Calculations on tetragonal Ga5PdRh4 (#123) with PBEsol yield a volume per atom of 13.7 A^3/atom. Calculations on monoclinic BiAlCdTe (#8) with SevenNet-l3i5 (machine-learned potential) yield a volume per atom of 34.9 A^3/atom. With PBEsol, we obtain for hexagonal ordered Mg0.75Cd0.25B2 (#191) a volume per atom of 9.8 A^3/atom. With rev-vdW-DF2, we obtain for monoclinic WTa2S6 (#12) a volume per atom of 18.8 A^3/atom. With PET-OMAD-S+D3(BJ) (machine-learned potential), we obtain for trigonal MgI2 (#156) a volume per atom of 31.0 A^3/atom. When MgI2 (P-3m1) is measured, the volume is 34.18 Å³/atom (150 K, diffraction). Calculations on orthorhombic NiZrSi (#44) with PET-OMat-S (machine-learned potential) yield a volume per atom of 15.1 A^3/atom. Calculations on trigonal Al3B3N3SbP2 (#157) with r2SCAN yield a volume per atom of 12.3 A^3/atom. Calculations on NaLuRhSb (Imm2) with PBEsol yield a volume per atom of 18.6 A^3/atom. Calculations on rhombohedral Pt3TeSe5 (#146) with rVV10 yield a volume per atom of 22.6 A^3/atom. With MACE-MPA-0 (machine-learned potential), we obtain for orthorhombic Al2Ag3Au8 (#65) a volume per atom of 19.1 A^3/atom. With HSE06, we obtain for monoclinic NiSiO3 (#15) a volume per atom of 10.8 A^3/atom. With PET-OMAD-S (machine-learned potential), we obtain for monoclinic Mo6WNb2 (#12) a volume per atom of 15.8 A^3/atom. With PBEsol, we obtain for monoclinic SnPd6Sr2 (#12) a volume per atom of 19.6 A^3/atom. With HSE06, we obtain for hexagonal AlZr6As2 (#189) a volume per atom of 20.2 A^3/atom. Calculations on monoclinic TaRb2F2Br4 (#12) with PET-MAD-S 1.6 (machine-learned potential) yield a volume per atom of 30.3 A^3/atom. Calculations on Al4Se3S3 (Cm) with LDA yield a volume per atom of 20.5 A^3/atom.